PBEsol predicts that Co6Al5Ge (Cmmm, no. 65) has a mean atomic volume of 11.3 A^3/atom.
PBEsol+U gives Cs2Na4CuAgO4 (Cmmm, no. 65) a mean atomic volume of 18.0 A^3/atom.
MACE-MPA-0+D3(BJ) (machine-learned potential) gives Zr4O4TeS3 (I4mm) a mean atomic volume of 16.2 A^3/atom.
PBEsol predicts that FeSbTe (P21/c) has a mean atomic volume of 19.8 A^3/atom.
SevenNet-0 (machine-learned potential) predicts that SnGe2C3Si2 (P1) has a mean atomic volume of 14.3 A^3/atom.
HSE06 gives Li2SrPH (Cmcm, no. 63) a mean atomic volume of 16.1 A^3/atom.
PBEsol gives CrPt5 (Cmmm) a mean atomic volume of 14.6 A^3/atom.
PET-MAD-S 1.6 (machine-learned potential) predicts that CuPdBiSe3 (P2_12_12_1, no. 19) has a mean atomic volume of 23.2 A^3/atom. When it is measured, the volume is 22.66 Å³/atom (diffraction).